formula	space group	case	theory	remark	result	expt.
CdHgSeTe	P3m1, No. 156	-	DFT (PBEsol)	-	formation energy -0.27 eV per atom	-
Mg3Zn2O5	C2/m	neutral O vacancy (next to 3 Mg and 3 Zn), 30-atom cell, from the pure elements	DFT-LDA	-	formation energy 5.69 eV	-
Al2Se3	R3, No. 146	Sb(Se) (site 2 of 4), 1 out of 24	RPBE	-	net spin moment of the cell 0.997 μB; largest spin moment on one atom 0.053 μB	-
Y2Sc2AlPN4	Imm2, No. 44	(0 1 0) facet, 6.8 Å thick film	DFT (PBEsol)	-	work function 3.10 eV	-
Mg2HgZnSe4	Cm	(010) surface, 10.5 Å film	DFT (PBEsol)	-	ionization energy 5.89 eV	-
B2 CoTi	Pm-3m, No. 221	-	DFT (PBE)	doubtful	density of states within about 0.2 eV of the Fermi level 0.893 states/eV per atom; mean Fermi velocity 3.474 10⁵ m/s	-
HfTiO4	Pmc21, No. 26	(1 1 0) facet, 10.7 Å thick film	LDA+U	-	ionization energy 7.53 eV	-
TlVO3	Pbcm, No. 57	(0 1 0) facet, 16.4 Å thick film	r2SCANh	-	electron affinity 4.01 eV	-
Fe2CoPd	P4/mmm, No. 123	-	DFT-LDA	-	volume 11.7 Å³ per atom	-
Sn2Ge5Si	Pm	-	DFT-LDA	doubtful: it includes the strain energy of another functional's geometry	formation energy 0.07 eV per atom	-
ThGe2	Cmmm, No. 65	(1 0 0) facet, 6.0 Å thick film	r2SCAN meta-GGA	-	surface energy 1.11 J/m²	-
In3AlGa4As8	Pm, No. 6	-	DFT-LDA	-	density 5.392 g/cm³; mean distance to the nearest neighbour 2.472 Å; lattice constant a 9.995 Å; lattice constant b 4.082 Å; lattice constant c 10.00 Å; β of the conventional cell 109.4 °	-
Ni3Fe	I4/mmm, No. 139	(1 0 0) facet, 5.2 Å thick film	DFT (PBEsol)	-	mean distance to the nearest neighbour 2.426 Å; distance between the film's outermost nuclei 3.475 Å; shortest distance between two atoms 2.421 Å	-
Zr2TiN3	I4/mmm, No. 139	(0 0 1) facet, 6.8 Å thick film	DFT (PBEsol)	-	density of states within about 0.2 eV of the Fermi level 0.412 states/eV per atom	-
EuCuAs	P63/mmc, No. 194	Cu(As)×, vs. pure elements, 24 atoms/cell	DFT-LDA	-	formation energy 2.92 eV	-
ScGaAlInO6	R3, No. 146	-	DFT (PBEsol)	doubtful: it includes the strain energy of another functional's geometry	formation energy -2.46 eV per atom	-
CdZnSe2	P-4m2, No. 115	-	PET-OMat-S+D3(BJ) (machine-learned potential)	-	volume 25.5 Å³ per atom	-
Sb4Se3S3	Pmn21	sheet, 2 layers	PBE+D3	-	calculated band gap 0.91 eV	Sb4Se3S3 (alloy, Pnma): band gap 1.33 eV (nanostructure, optical absorption)
TaNb3C4	Pm-3m	neutral Nb vacancy, 32-atom cell, from the pure elements	DFT (PBEsol)	-	formation energy 5.05 eV	-
Sn3C2Ge	I-4m2, No. 119	v(C)×, simulation box of 30 atoms	DFT (PBE)	-	density of states within about 0.4 eV of the Fermi level 0.257 states/eV per atom	-
TaAsCl	P-6m2, No. 187	-	PBE+D3(BJ)	-	lattice constant a 3.087 Å; lattice constant c 14.07 Å	-
zinc-blende InP	F-43m, No. 216	-	DFT (PBEsol)	-	volume 25.8 Å³ per atom	volume 25.41 Å³/atom (diffraction)
ZnCdIn4O8	F-43m, No. 216	-	r2SCAN+rVV10	doubtful: it includes the strain energy of another functional's geometry	energy of mixing from CdIn2O4 and ZnIn2O4 in the Fd-3m structure 11.74 meV/atom	-
Lu2GeSiO7	Cm	-	SCAN	-	electron effective mass 0.43 electron masses	-